1. CdHgS2 in I-42d, +1.5% biaxial strain in the (100) plane, other dimensions held: Stillinger-Weber (force field) strain energy per atom 5.021 meV/atom, average in-plane stress (tensile positive) 2.084 GPa
2. ordered KAl0.5In0.5Te2 in #121: WC lowest optical-branch frequency at the BZ center (negative for an imaginary mode) 52.38 cm-1
3. In5NP4 in I-4: DFT (r2SCAN) heat of formation -0.27 eV per atom
4. SrAl4 in I4/mmm, on the lattice of SrMg4: WC mean density of states in a window of roughly ±0.2 eV centred on E_F 0.581 states/eV per atom
5. AgF3 (silver trifluoride) in #182, lattice fixed to that of CuF3: DFT (r2SCAN) (remark: without LO-TO splitting) highest Γ-point phonon frequency 638 cm-1
6. Cu4Si2S4TeSe in Cm: hybrid DFT (HSE06) heat of formation -0.49 eV per atom
7. LaPdMnGe2 in #119, pressurized to 5 GPa: MACE-MPA-0 (machine-learned potential) (remark: without LO-TO splitting) highest Γ-point phonon frequency 218 cm-1
8. BaAgCu in P-6m2: vdW-DF2 heat of formation -0.43 eV per atom
9. CaMg2N2 (calcium magnesium nitride) in #164: hybrid DFT (HSE06) calculated band-gap energy 3.25 eV [experiment: band gap = 3.2 eV (trigonal P-3m1, powder, 300 K, diffuse reflectance)]
10. PbZnSe2 in #31: hybrid DFT (HSE06) (remark: doubtful: it includes the strain energy of another functional's geometry) heat of formation -0.66 eV per atom
11. AlCl3 (aluminum chloride) in #148: HSE06+D3 a 5.944 Å, c lattice constant 18.08 Å, density ρ 2.401 g/cm³, mean nearest-neighbor separation 2.319 Å, shortest Cl–neighbor distance in the first coordination shell 2.319 Å, distance from Cl to its farthest first-shell neighbor 2.319 Å [experiment: AlCl3 (CrCl3 type): density = 2.4 g/cm³ (298 K)]
12. Ag4Al in Immm: DFT (r2SCAN) a 2.912 Å, unit-cell parameter b 3.949 Å, c lattice constant 14.61 Å, density ρ 9.061 g/cm³, mean nearest-neighbor separation 2.836 Å, shortest Al–neighbor distance in the first coordination shell 2.826 Å